Simulation summary

Q: What does LDA give for Ca3Hf3Sn2C2 in P-4m2 (remark: doubtful: the average over energy may be far from the value at the Fermi level itself, and can even change the other way)?
A: The DOS within ~0.4 eV of E_F is 0.488 states/eV per atom.

Q: What does revTPSS give for WO₂ in No. 14?
A: The DOS within ~0.4 eV of E_F is 0.224 states/eV per atom.

Task: estimate the LDA result for a neutral Ti monovacancy (site 1 of 3) in NbTi₃C₂Si₂ in No. 25 (32 atoms/cell).
Answer: DOS within ~0.4 eV of E_F 0.661 states/eV per atom

Q: What does LDA give for ordered W₀.₅Mo₀.₅Si₂ in No. 11?
A: The DOS within ~0.4 eV of E_F is 0.127 states/eV per atom.

Task: estimate the AM05 result for a neutral Mo vacancy in Ti2NbMoN4 in P-3m1 (32-atom cell).
Answer: DOS within ~0.4 eV of E_F 0.617 states/eV per atom

Task: estimate the r²SCAN result for a neutral vacancy in Pt in No. 225 (27 atoms/cell).
Answer: DOS within ~0.4 eV of E_F 1.383 states/eV per atom

Task: estimate the PBE+D3(BJ) result for substitutional Hf on the Ti site in TiMoS₄ in No. 187 (site fraction 1/4).
Answer: DOS within ~0.4 eV of E_F 0.204 states/eV per atom

Task: estimate the GGA-PBE result for HfZr₇C₃N₅ in No. 8.
Answer: DOS within ~0.4 eV of E_F 0.270 states/eV per atom

Q: What does GGA-PBE give for substitutional As on the S site (site 4 of 4) in TaMo₃S₈ in No. 187 (site fraction 1/24)?
A: The DOS within ~0.4 eV of E_F is 0.264 states/eV per atom.

Q: What does r²SCAN give for face-centered cubic Au (remark: doubtful)?
A: The DOS within ~0.4 eV of E_F is 0.267 states/eV per atom.

Task: estimate the GGA-PBEsol result for substitutional Ag on the Au site in LaAu in No. 63 (-0.5% (001) epitaxial strain, dopant fraction 1/12).
Answer: DOS within ~0.4 eV of E_F 0.845 states/eV per atom

Q: What does PBE+D3(BJ) give for Ga substituting for Nb (site 1 of 2) in Nb2WMoS8 in Pmm2 (1 in 8)?
A: The DOS within ~0.4 eV of E_F is 0.417 states/eV per atom.

Task: estimate the GGA-PBEsol result for α-Y.
Answer: DOS within ~0.4 eV of E_F 1.657 states/eV per atom

Task: estimate the GGA-PBE result for a neutral Ge vacancy in Si2CGe in P3m1 (36-atom cell).
Answer: DOS within ~0.4 eV of E_F 0.179 states/eV per atom

Task: estimate the WC result for MoPt₂Si₃ in No. 26.
Answer: DOS within ~0.4 eV of E_F 0.215 states/eV per atom

Q: What does vdW-DF-cx give for a neutral Hf vacancy in HfC in I4/mmm (under +0.5% of biaxial strain in the (001) plane, 32-atom cell)?
A: The DOS within ~0.4 eV of E_F is 0.245 states/eV per atom.

Task: estimate the SCAN result for gamma-MoC in No. 187.
Answer: DOS within ~0.4 eV of E_F 0.211 states/eV per atom

Task: estimate the r²SCAN result for substitutional Pb on the Bi site (site 1 of 3) in PtBi₂ in No. 157 (x_Pb = 16.7%).
Answer: DOS within ~0.4 eV of E_F 0.387 states/eV per atom

Q: What does GGA-PBEsol give for substitutional Ga on the Ge site in ordered Sn₀.₅Ge₀.₂₅Si₀.₂₅ in No. 166 (x_Ga = 25%)?
A: The DOS within ~0.4 eV of E_F is 0.187 states/eV per atom.

Task: estimate the GGA-PBEsol result for Pt4GeSi in C2/m.
Answer: DOS within ~0.4 eV of E_F 0.278 states/eV per atom

Q: What does GGA-PBEsol give for substitutional O on the N site (site 2 of 2) in Zr₄CN₃ in No. 166 (x_O = 8.33%) (remark: doubtful: the k-mesh, or the interpolation on it, may be too coarse)?
A: The DOS within ~0.4 eV of E_F is 0.289 states/eV per atom.

Q: What does LDA give for the (112̄0) surface plane of niccolite (NiAs) (3.6 Å thick film)?
A: The DOS within ~0.4 eV of E_F is 0.522 states/eV per atom.

Q: What does GGA-PBEsol give for Pt2GeSi in P21/m?
A: The DOS within ~0.4 eV of E_F is 0.261 states/eV per atom.

Q: What does LDA give for Ge substituting for Si in HfVSi in P4/nmm (1 in 8)?
A: The DOS within ~0.4 eV of E_F is 0.488 states/eV per atom.

Q: What does r²SCAN give for Ta substituting for Mo (site 2 of 2) in W3Mo2C2P3 in P3m1 (25% Ta)?
A: The DOS within ~0.4 eV of E_F is 0.323 states/eV per atom.

Q: What does GGA-PBE give for substitutional In on the Zn site (next to 5 Pt and 1 Zn) in Pt₃Zn₃Ge₂ in No. 6 (site fraction 1/12)?
A: The DOS within ~0.4 eV of E_F is 0.305 states/eV per atom.

Task: estimate the GGA-PBE result for substitutional Zr on the Nb site in HfNbCN in No. 160 (site fraction 1/7).
Answer: DOS within ~0.4 eV of E_F 0.296 states/eV per atom

Q: What does LDA give for Nb3CoNi7 in Cm?
A: The DOS within ~0.4 eV of E_F is 0.678 states/eV per atom.

Task: estimate the LDA result for orthorhombic TiNiSi in Pnma.
Answer: DOS within ~0.4 eV of E_F 0.502 states/eV per atom

Task: estimate the optB88-vdW result for TaNb2CN2 in Immm.
Answer: DOS within ~0.4 eV of E_F 0.418 states/eV per atom

When Mn3Sn (P63/mmc) is measured, the ordered moment is 3 μB (hexagonal, AB-stacked breathing kagome, for Mn, neutron diffraction).
Task: estimate the GGA-PBEsol result for Ni3Sn-type Mn₃Sn.
Answer: DOS within ~0.4 eV of E_F 1.272 states/eV per atom, spin polarisation of the electronic states near the Fermi level 30.04 % and maximum local spin moment 1.635 μ_B

Task: estimate the LDA result for substitutional Ru on the Ti site in β-TiCl₃ (site fraction 1/6) (remark: doubtful).
Answer: DOS within ~0.4 eV of E_F 0.525 states/eV per atom